Calculated properties

Within TPSSh, NiAs-type MgTe (+0.5% equibiaxial strain in (0001)) is found to have a calculated minimum direct energy gap of 2.678 eV. Measurements on unstrained MgTe (F-43m) find a band gap of 3.6 eV.
MgZn$_3$Se$_3$Te (No. 25) was studied in rMS-RPBEl, where its calculated minimum direct energy gap equals 1.479 eV.
Ba$_3$Sc$_4$O$_9$ (No. 146) (lattice parameters set to Ba$_3$Lu$_4$O$_9$ values) was studied in HSE06, where its calculated minimum direct energy gap equals 4.888 eV.
Within vdW-DF3-opt2, HfZrO4 (P-4m2) (at 5 GPa) is found to have a calculated minimum direct energy gap of 4.360 eV.